Calculated properties

Crystal; Space group; Case; Method; Remark; Result; measured
rutile stannic oxide; -; -; HSE06; -; calculated least direct gap 2.84 eV; band gap = 3.59 eV
orthorhombic Hf3Sc5; Amm2, No. 38; -; r2SCAN; the magnetic order is undecided; "largest atomic moment 0.14 μB; magnetisation 0.08 T; size of the spin polarisation at Fermi level 18 %; lead of parallel spins over the best other order 2.6 meV per magnetic atom"; -
tetragonal HfRbON; P4/nmm, No. 129; -; r2SCAN+rVV10; -; volume 17.8 Å³/atom; -
rhombohedral Th2Sc2CN3; R-3m, No. 166; -; the RPA on formation and cohesion (on r2SCAN's orbitals); -; formation energy by the RPA -1.32 eV per atom; -
monoclinic Ga16Zn5Ge3As24; P2, No. 3; -; r2SCAN; -; formation energy -0.36 eV/atom; -
monoclinic MgCaLi3PN4; P2_1/m, No. 11; -; HSEsol; -; magnetic moment 0.00 μB/atom; -
monoclinic Hf3AsN3; C2/m, No. 12; -; r2SCAN; -; formation energy -1.70 eV/atom; -
tetragonal BaF2 (barium fluoride); P4/nmm, No. 129; -; HSE06; -; calculated least direct gap 8.43 eV; BaF2 (fluorite, Fm-3m): smallest direct gap = 11.0 eV (single crystal, Γ15-Γ1 interband transition, above exciton peak, reflection spectra)
LaNi2As2; Pnma; (113) surface, no spin; r2SCAN; -; surface energy 1.19 J/m2; -
monoclinic Sn5O8; P2_1/c, No. 14; -; r2SCAN+rVV10; -; "density 6.50 g/cm³; energy above competing phases 13 meV/atom; cohesive energy 4.88 eV/atom"; -
hexagonal TaSn3Ti2Se3S3; P6_3, No. 173; -; r2SCAN+rVV10; -; formation energy -0.93 eV/atom; -
BaMn2Bi2; P-3m1; (01-11) surface; r2SCAN+rVV10; -; ionization potential 3.84 eV; -
Cd3Al2Si3P8; Pc; -; r2SCAN+rVV10; -; volume 20.9 Å³/atom; -
tetragonal ZnCu2Pt; P4/mmm, No. 123; (111) facet, sites: 1; RPA, on RPBE's structures; -; adsorption energy of H in the RPA -0.52 eV; -
K3LiCaCl6; R-3c; -; r2SCAN+rVV10; -; "shear modulus 10 GPa; Young's modulus 26 GPa"; -
Ba7Zn2In4Sn6Br2; R3m; -; r2SCAN+rVV10; -; "density 5.60 g/cm³; energy above competing phases 39 meV/atom; cohesive energy 3.46 eV/atom; states at Fermi level 0.28 per eV per atom"; -
monoclinic Zr2AuAg3Ca2O8; P2, No. 3; -; r2SCAN; -; formation energy -2.29 eV/atom; -
rhombohedral ZnCuLiTe2; R3m, No. 160; -; HSE06; -; volume 24.9 Å³/atom; -
Bi2MgTe4; Cmc21; (131) surface; r2SCAN+rVV10; perhaps lowered by a distortion; surface energy 0.40 J/m2; -
orthorhombic VRb2CsSe3S; Pnma, No. 62; -; r2SCAN+rVV10; -; magnetic moment 0.00 μB/atom; -
monoclinic In2K4O5; P2_1/c, No. 14; -; r2SCAN; -; volume 18.8 Å³/atom; -
tetragonal Cd4Cs5As2Te2I3; P4/mmm, No. 123; -; r2SCAN; -; volume 39.0 Å³/atom; -
cubic Ga7Ir8Mg; Pm-3m, No. 221; -; r2SCAN; -; formation energy -0.49 eV/atom; -
monoclinic AlScCaSiO6; P2_1/c, No. 14; -; an estimate of Ce³⁺'s light (r2SCAN+U ΔSCF and a learned potential's force constants); -; "estimated Stokes shift of Ce³⁺ 0.29 eV; estimated width of each of Ce³⁺'s two emission bands at 300 K 220 meV"; -
Cs8HfMo6O24; C2/m; (11-1) surface; r2SCAN; -; ionization potential 6.05 eV; -
cubic PdFe2; Fd-3m, No. 227; -; r2SCAN; -; "largest atomic moment 2.91 μB; magnetisation 1.77 T; size of the spin polarisation at Fermi level 53 %; lead of parallel spins over the best other order 184 meV per magnetic atom"; -
triclinic BaSbF7; P-1, No. 2; -; r2SCAN; -; magnetic moment 0.00 μB/atom; -
monoclinic Ga4Sc2O9; C2/m, No. 12; -; r2SCAN; -; volume 11.4 Å³/atom; -
orthorhombic LaK3As2; Ibam, No. 72; -; r2SCAN; -; magnetic moment 0.00 μB/atom; -
orthorhombic SrLi2Br4; Imma, No. 74; -; r2SCAN+U, at the excited state's structure; -; depth of Eu²⁺'s 5d level below the conduction band 1.27 eV; -
Mn2Ga9; P21/c; (110) surface; r2SCAN; -; work function 4.30 eV; -
Cu2Nb7TcO20F; Cm; -; r2SCAN; -; magnetic moment 0.00 μB/atom; -